ZnCdHfO4 (space group Amm2) was studied in DD-RSH-CAM, where its theoretical band-gap energy equals 4.45 eV.
Pt2TaMg (space group P4/mmm) was studied in PBEsol, where its elastic modulus C13 equals 133.3 GPa, its elastic modulus C33 equals 247.7 GPa, its elastic modulus C44 equals 120.1 GPa, its Poisson's ratio ν_H in the Hill approximation equals 0.275, its polycrystalline longitudinal sound velocity equals 4.421 km/s and its v_t (polycrystal) equals 2.462 km/s.
Cr3Si-type SnMo3 was studied in r2SCAN+rVV10, where its DOS within ~0.2 eV of E_F equals 0.566 states/eV per atom.
Within PBEsol, B3N2P (space group I-4m2) (pressurized to 3 GPa) (remark: without LO-TO splitting) is found to have a highest-frequency Γ mode without LO–TO splitting of 1045 cm-1.
Within GFN1-xTB (tight binding), W4HfSe10 (space group P-3m1) is found to have a lowest zone-center optical phonon frequency (negative if imaginary) of 13.52 cm-1.
Within HISS, GaTaTiC (space group P-3m1) ((0001) in-plane biaxial strain of -1.5%) is found to have a DOS within ~0.2 eV of E_F of 0.197 states/eV per atom, an E_strained − E_unstrained of 8.814 meV/atom and an avg. in-plane stress (+ = tension) of -7.110 GPa.
CaCuGeSi2 (space group I4mm) (on the lattice of CaPtGeSi2) was studied in MS2, where its DOS within ~0.2 eV of E_F equals 0.206 states/eV per atom.
Within PBEsol, Al2InN3 (space group P-3m1) (under uniaxial strain of +3% in the [1-100] direction) is found to have an E_strained − E_unstrained of 9.180 meV/atom and an axial stress under uniaxial loading (tensile positive) of 9.752 GPa.
Within LDA, Bi2InSc3O4 (space group Amm2) is found to have a ΔE_f of -2.40 eV atom⁻¹.
WRuCoPd (space group Pmmm) was studied in r2SCAN, where its density ρ equals 13.71 g cm⁻³, its average distance from each atom to its closest neighbor equals 2.631 Å, its lattice parameter along the a axis equals 3.695 Å, its cell parameter along the b axis equals 3.747 Å, its c lattice constant equals 3.938 Å and its average distance from the Pd site to its 12 nearest neighbors equals 2.683 Å.
Within MS2, aluminium orthovanadate (AlVO4) (space group F-43m) is found to have a theoretical E_g (direct) of 3.850 eV.
Within MEAM (force field), Si3C (space group P-3m1) (under uniaxial strain of +3% in the [11-20] direction) is found to have a V/N of 15.4 Å³/atom.
Within LDA, CdNaKTe2 (space group I-4m2) is found to have an elastic modulus C33 of 43.82 GPa, an elastic modulus C44 of 1.37 GPa and a Poisson's ratio ν_H in the Hill approximation of 0.381.
Zn4Pt3Pd (space group P4/mmm) (keeping the PdAu3Zn4 lattice) was studied in HISS, where its DOS within ~0.2 eV of E_F equals 0.374 states/eV per atom.
In2C3N6 (space group C2/m) (under uniaxial strain of -1.5% in the [100] direction) was studied in HSE06, where its longest C bond length in the first coordination shell equals 1.276 Å.
Within rSCAN, CsHBrI (space group Pm) (remark: doubtful: it includes the strain energy of another functional's geometry) is found to have a ΔE_f of -1.12 eV atom⁻¹.
Li3ClIBr (space group Cc) was studied in PBEsol, where its average high-frequency dielectric constant equals 2.964 and its isotropically averaged refractive index n(λ → ∞) equals 1.722.
CoRh2Mo3 (space group P-6m2) (pressurized to 2 GPa) was studied in PBEsol+DMFT, where its theoretical band-gap energy equals 0.00 eV.
δ-SnAu was studied in LDA, where its ΔE_f equals -0.23 eV atom⁻¹. Measurements on it find a formation enthalpy of -30.5 kJ/mol (hexagonal, 298 K).
Nb5MoN6 (space group P-6m2) was studied in MACE-MPA-0 (machine-learned potential), where its elastic modulus C44 equals 129.2 GPa, its Poisson's ratio ν_H in the Hill approximation equals 0.305, its polycrystalline longitudinal sound velocity equals 7.955 km/s, its v_t (polycrystal) equals 4.215 km/s and its Debye temperature from elastic wave velocities equals 635.1 K.
Within HSE06, Al2Ga4PSb5 (space group P3m1) is found to have a theoretical band-gap energy of 0.48 eV.
Within PBEsol, PdKCsI3Cl (space group Pm) (remark: doubtful) is found to have a static dielectric constant of 6.2.
TiSn3S6Te2 (space group P3m1) (-4.5% uniaxial strain along [11-20]) was studied in r2SCAN+D3(BJ), where its lowest zone-center optical phonon frequency (negative if imaginary) equals 14.55 cm-1.
Within PET-OMat-S (machine-learned potential), GaLiNiSr (space group R3m) is found to have a ΔE_f of -0.29 eV atom⁻¹.
TiBaN2 (space group P4/nmm) was studied in PBEsol, where its V/N equals 15.6 Å³/atom.
GaIrRuMg (space group F-43m) was studied in HSE06, where its V/N equals 14.0 Å³/atom.
Zn4MoZr (space group F-43m) ((111) in-plane biaxial strain of +1%) was studied in PBEsol (remark: without LO-TO splitting), where its highest-frequency Γ mode without LO–TO splitting equals 322 cm-1.
PdCo2Mn (space group P4mm) was studied in PBEsol, where its DOS within ~0.2 eV of E_F equals 0.780 states/eV per atom, its mean Fermi speed equals 2.955 10⁵ m/s, its spin polarization ratio near the Fermi energy equals -33.13 % and its largest atomic spin magnetic moment equals 3.407 Bohr magnetons.
ordered Mg0.5Cd0.5I (space group P63/mmc) was studied in HSE06, where its theoretical band-gap energy equals 1.73 eV.
GaN (space group P42/mnm) was studied in r2SCAN, where its V/N equals 12.0 Å³/atom. Measurements on GaN (P63mc) find a volume of 11.52 Å³/atom (diffraction).
Fe2PbS4 (space group I4/m) was studied in r2SCAN, where its effective mass of electrons equals 0.78 mₑ.
Within PBEsol, Pd2BaP2 (space group I4/mmm) is found to have a ΔE_f of -0.81 eV atom⁻¹.